Computed values

Q: What does r2SCAN+rVV10 give for HfTe5 [Cmcm]?
A: The calculated bandgap is 0.00 eV.
When it is measured, the band gap is 0.01 eV (single crystal, 4.2 K, magneto-infrared Landau level spectroscopy).

Q: What does RPBE give for tetragonal Au<sub>2</sub>MnBa (110) [P4/mmm, tetragonal] (d<sub>slab</sub> = 7.3 Å)?
A: The magnetization M is 1.13 Bohr magnetons per atom.

Task: estimate the AM05 result for a copper substitutional on zinc in cubic InZnNiLu [F-43m, cubic] (1/8 substitution).
Answer: mean density of states in a window of roughly ±0.4 eV centred on E<sub>F</sub> 0.457 states/eV per atom

Q: What does DFT (LDA) give for orthorhombic GeSiO<sub>4</sub> (100) [Cmmm, orthorhombic] (d<sub>slab</sub> = 9.2 Å)?
A: The IP is 8.10 eV.

Task: estimate the MACE-MPA-0 (machine-learned potential) result for tetragonal RuHfCaSrO<sub>6</sub> [I-4, tetragonal].
Answer: formation energy from the elements -2.72 eV atom⁻¹

Task: estimate the r2SCAN+rVV10 result for a 2D slab of monoclinic NbFeSe<sub>4</sub> [Cm, monoclinic] (2 monolayers) (remark: doubtful: it includes the strain energy of another functional's geometry).
Answer: cleavage energy 0.35 J m-2

Q: What does r2SCAN+rVV10 give for rhombohedral Bi<sub>2</sub>PbSe<sub>4</sub> [R-3m, rhombohedral]?
A: The harmonic mean of the directional hole effective masses is 0.201 m_e.

Q: What does DFT-r2SCAN give for a neutral zirconium monovacancy (6-fold site) in trigonal Al<sub>2</sub>Ta<sub>3</sub>Zr<sub>3</sub>C<sub>4</sub> [P-3m1, trigonal] (36 atoms per supercell, pure elements as reference)?
A: The ΔE<sub>f</sub> is 5.94 eV.